Simulation summary

MACE-MPA-0+D3(BJ) (machine-learned potential) run on TiSi3O8 (P2/m) finished: volume = 8.5 Å³/atom
GLLB-SC run on sphalerite (zinc sulphide), +0.8% biaxial strain in the (001) plane finished: mean electron mass = 0.20 m_e; vs lab value: unstrained ZnS (zincblende, F-43m): electron mass = 0.3 m_e (298 K)
LDA run on InSb₃Se₃Te₃, ultrathin sheet (remark: doubtful) finished: electron affinity = 4.94 eV
PBE run on hexagonal VMoCo₂As₄ (P6̄m2, hexagonal) finished: density of states within about 0.2 eV of the Fermi level = 0.510 states/eV per atom
revPBE run on TlBi (P4/mmm) finished: density of states within about 0.4 eV of the Fermi level = 0.500 states/eV per atom
PBE run on cubic Ge₃As₄ (I4̄3d, cubic) (remark: doubtful: it includes the strain energy of another functional's geometry) finished: energy relative to the P63/m structure = -18.69 meV/atom
GFN1-xTB (tight binding) run on orthorhombic AlB₃N₄ (Pmm2, orthorhombic), at 1 GPa finished: theoretical band gap = 0.57 eV
MACE-MPA-0 (machine-learned potential) run on monoclinic Zn₅CaO₆ (Cm, monoclinic) finished: shear modulus (Hill average) = 28.83 GPa, Young's modulus (Hill average) = 79.66 GPa
revPBE run on trigonal Ni₂NBr (P3m1, trigonal), at 10 GPa finished: density of states within about 0.2 eV of the Fermi level = 1.011 states/eV per atom
PBE+rVV10L run on monoclinic Ga₂InAl₅Sb₂As₆ (Pm, monoclinic), +2% uniaxial strain along [010] finished: mean electron mass = 0.06 m_e
PBEsol run on monoclinic ZnHg₂Te₃ (C2, monoclinic) finished: volume = 28.4 Å³/atom
PBEsol run on AlTaO4 (Cmc21), -1.5% biaxial strain in the (001) plane finished: energy relative to the unstrained cell = 5.066 meV/atom, mean in-plane stress, positive in tension = -4.492 GPa
PBEsol run on L10 PtCo, at 1.5 GPa finished: volume = 12.8 Å³/atom; vs lab value: PtCo (P4/mmm) at ambient pressure: volume = 13.34 Å³/atom (diffraction)
r²SCAN run on Nd2PtO4 (Cmmm), on the lattice of Nd2NiO4 finished: largest spin moment on one atom = 3.001 μB
r²SCAN run on tetragonal HfGeO₄ (hafnium germanate) (P4̄m2, tetragonal) finished: mean electron mass = 0.29 m_e
MACE-MPA-0 (machine-learned potential) run on tetragonal Sc₂Ba₃O₆ (I4/mmm, tetragonal) finished: lowest optical phonon at the zone centre (negative if imaginary) = 64.09 cm⁻¹
PBEsol run on tetragonal CoLa₂O₄ (I4/mmm, tetragonal) finished: net moment = 0.22 μB/atom
PBEsol run on Rh3PtNi2Al6 (P4mm) finished: density of states within about 0.4 eV of the Fermi level = 0.391 states/eV per atom
PBEsol run on cubic Fe (iron) (Fm3̄m, cubic) (remark: doubtful) finished: lattice constant a = 3.402 Å, density = 9.421 g/cm³, mean distance to the nearest neighbour = 2.406 Å; vs lab value: Fe (Fm-3m): a = 3.577 Å (nanostructure); Fe (Im-3m): density = 7.874 g/cm³ (at STP)
MACE-MPA-0 (machine-learned potential) run on monoclinic Nb₂S₅ (C2, monoclinic) finished: energy of formation = -0.66 eV/atom
r²SCAN run on SnSi3O8 (R3m) finished: volume = 19.3 Å³/atom
SevenNet-l3i5 (machine-learned potential) run on rhombohedral Ti₂Pb₃C₃Sn₂ (R3m, rhombohedral) finished: energy of formation = 0.98 eV/atom
PBEsol run on Ba2PbSnO6 (P4/mmm), -0.75% biaxial strain in the (001) plane finished: volume = 14.8 Å³/atom
r²SCAN run on CaAl2ZrO6 (P4/mmm) finished: volume = 9.7 Å³/atom
PBEsol run on monoclinic AlGa₅P₆ (Cm, monoclinic), +2% biaxial strain in the (001) plane, other dimensions held finished: hole mass (harmonic mean over directions) = 0.220 m_e, energy relative to the unstrained cell = 9.815 meV/atom, mean in-plane stress, positive in tension = 3.905 GPa
PBE run on triclinic Al₂InSb₃ (P1, triclinic), +4.5% uniaxial strain along [001], other dimensions held (remark: doubtful: it relaxed to a cell whose proportions differ from the given one's by over 8%) finished: energy relative to the unstrained cell = 15.98 meV/atom, uniaxial stress, positive in tension = 3.384 GPa
PW91 run on LaBiFe2O6 (R3) finished: net moment = 0.60 μB/atom
PBE+D3 run on orthorhombic HgCdSeTe (Pmm2, orthorhombic) (remark: doubtful: it includes the strain energy of another functional's geometry) finished: energy of formation = -0.32 eV/atom
Tersoff (force field) run on 4H-silicon carbide, +2.4% biaxial strain in the (0001) plane, other dimensions held finished: energy relative to the unstrained cell = 21.22 meV/atom, mean in-plane stress, positive in tension = 13.33 GPa
BKS (force field) run on SiO2 (I41/amd) finished: volume = 8.2 Å³/atom; vs lab value: SiO2 (P3221): volume = 12.54 Å³/atom (diffraction)
PBE run on Ba2ZrSnO6 (P4/mmm) finished: volume = 15.2 Å³/atom
PBE run on KI (P63/mmc), at 1 GPa finished: theoretical band gap = 3.96 eV; vs lab value: KI (rocksalt, Fm-3m) at ambient pressure: band gap = 6.2 eV